PBEsol gives Ga₇P₂As₄Sb (space group R3m) (remark: without LO-TO splitting) a highest-frequency Γ mode without LO–TO splitting of 355 cm^-1. HSE06+D3(BJ) gives Hf2SnPtSe8 (space group P2/m) (remark: without LO-TO splitting) a highest-frequency Γ mode without LO–TO splitting of 260 cm^-1. PET-OMat-S (machine-learned potential) gives MgCaCs₂As₂ (space group P-4m2) (remark: without LO-TO splitting) a highest-frequency Γ mode without LO–TO splitting of 229 cm^-1. PBEsol gives WTa₂HfO₁₀ (space group P4mm) (shear strain of +1.8% between the [110] and [001] directions) (remark: without LO-TO splitting) a highest-frequency Γ mode without LO–TO splitting of 1016 cm^-1. r²SCAN+D3(BJ)-ATM gives GaAg₂BSSe₃ (space group P1) (remark: without LO-TO splitting) a highest-frequency Γ mode without LO–TO splitting of 603 cm^-1. HSE06 gives NbZnLaBaO₆ (space group P1) (remark: without LO-TO splitting) a highest-frequency Γ mode without LO–TO splitting of 770 cm^-1. PET-MAD-S 1.6 (machine-learned potential) gives In₃AlP₃Sb (space group Pm) (remark: without LO-TO splitting) a highest-frequency Γ mode without LO–TO splitting of 412 cm^-1. PBEsol predicts that SrS₂ (space group C2/c) (remark: without LO-TO splitting) has a highest-frequency Γ mode without LO–TO splitting of 426 cm^-1. Experiment gives SrS2 (C2/c) a highest zone-centre phonon of 474 cm⁻¹ (nanostructure, Raman). PBEsol predicts that MoTa₄C₄ (space group I4/m) (remark: without LO-TO splitting) has a highest-frequency Γ mode without LO–TO splitting of 743 cm^-1. LDA predicts that SiTe₂ (space group Ibam) (under biaxial strain of +0.75% in the (001) plane) (remark: without LO-TO splitting) has a highest-frequency Γ mode without LO–TO splitting of 399 cm^-1. r²SCAN predicts that Mn₃V₂Ti (space group P4/mmm) (at the lattice parameters of TiNb₂Mn₃) (remark: doubtful; without LO-TO splitting) has a highest-frequency Γ mode without LO–TO splitting of 263 cm^-1. r²SCAN predicts that Ga₃PtLa₂ (space group Imm2) (remark: without LO-TO splitting) has a highest-frequency Γ mode without LO–TO splitting of 243 cm^-1. MACE-MPA-0 (machine-learned potential) predicts that LiAg₅ (space group Pmmm) (at the lattice parameters of Ag₅Cu) (remark: without LO-TO splitting) has a highest-frequency Γ mode without LO–TO splitting of 310 cm^-1. PBEsol predicts that B3AlP3As (space group Amm2) (remark: without LO-TO splitting) has a highest-frequency Γ mode without LO–TO splitting of 692 cm^-1. HSE06 gives CaTe (space group P63/mmc) (remark: without LO-TO splitting) a highest-frequency Γ mode without LO–TO splitting of 252 cm^-1. r²SCAN gives SrScAgS3 (space group Cmcm) (remark: without LO-TO splitting) a highest-frequency Γ mode without LO–TO splitting of 316 cm^-1. PET-OMat-S (machine-learned potential) gives Ni₃CuPr₂B₄ (space group C222) (remark: without LO-TO splitting) a highest-frequency Γ mode without LO–TO splitting of 557 cm^-1. r²SCAN+D3(BJ) predicts that Al₃Ga₅TeSe₇ (space group P3m1) (under biaxial strain of -2.25% in the (0001) plane) (remark: without LO-TO splitting) has a highest-frequency Γ mode without LO–TO splitting of 469 cm^-1. HSE12s predicts that InCuZr (space group P6₃mc) (at the lattice parameters of ZrAuIn) (remark: without LO-TO splitting) has a highest-frequency Γ mode without LO–TO splitting of 177 cm^-1. PET-MAD-S 1.6 (machine-learned potential) predicts that ordered ScZn₀.₇₅Mg₀.₂₅ (space group R-3m) (remark: without LO-TO splitting) has a highest-frequency Γ mode without LO–TO splitting of 279 cm^-1. r²SCAN predicts that CuGeAsSe (space group R3m) (remark: without LO-TO splitting) has a highest-frequency Γ mode without LO–TO splitting of 287 cm^-1. r²SCAN predicts that Zn₂Pb₂SSe₃ (space group R3m) (at the lattice parameters of Hg₂Zn₂SSe₃) (remark: without LO-TO splitting) has a highest-frequency Γ mode without LO–TO splitting of 263 cm^-1. MACE-MPA-0+D3(BJ) (machine-learned potential) gives hexagonal HgO (remark: without LO-TO splitting) a highest-frequency Γ mode without LO–TO splitting of 553 cm^-1. r²SCAN predicts that monoclinic Cu2GeS3 (space group Cc) (+0.8% uniaxial strain along [001]) (remark: without LO-TO splitting) has a highest-frequency Γ mode without LO–TO splitting of 396 cm^-1. PBEsol predicts that Hf3NbCN3 (space group Pmm2) (remark: without LO-TO splitting) has a highest-frequency Γ mode without LO–TO splitting of 639 cm^-1. LDA predicts that Pb3ZnS3Te (space group Pm) (remark: without LO-TO splitting) has a highest-frequency Γ mode without LO–TO splitting of 278 cm^-1. r²SCAN gives Sc₂Se₂O₆ClF (space group Pm) (remark: without LO-TO splitting) a highest-frequency Γ mode without LO–TO splitting of 882 cm^-1. PBEsol predicts that In₆Ir (space group P4/mmm) (under biaxial strain of -1.5% in the (110) plane) (remark: without LO-TO splitting) has a highest-frequency Γ mode without LO–TO splitting of 166 cm^-1. MACE-MPA-0 (machine-learned potential) gives MgGeP2 (space group I-42d) (remark: without LO-TO splitting) a highest-frequency Γ mode without LO–TO splitting of 340 cm^-1. r²SCAN predicts that FeNaI₄ (space group I-4) (remark: not the ground state; without LO-TO splitting) has a highest-frequency Γ mode without LO–TO splitting of 237 cm^-1. PET-OMAD-S (machine-learned potential) predicts that MgBeSn2P4 (space group I-4) (remark: without LO-TO splitting) has a highest-frequency Γ mode without LO–TO splitting of 544 cm^-1. PET-OMAD-S (machine-learned potential) predicts that Ga₂InBSb₃P (space group Cm) (remark: without LO-TO splitting) has a highest-frequency Γ mode without LO–TO splitting of 572 cm^-1.